Computed values

compound; space group; system; method; result; measured
Al4GeO8; C2/m; at 300 K; r2SCAN; "median free path (heat carriers) 51 nm; median speed (heat carriers) 4.7 km/s; median lifetime (heat carriers) 10 ps"; -
tavorite LiFe(PO₄)(OH); -; -; r2SCAN+U; volume 9.7 Å³/atom; volume = 9.71 Å³/atom (293 K, diffraction)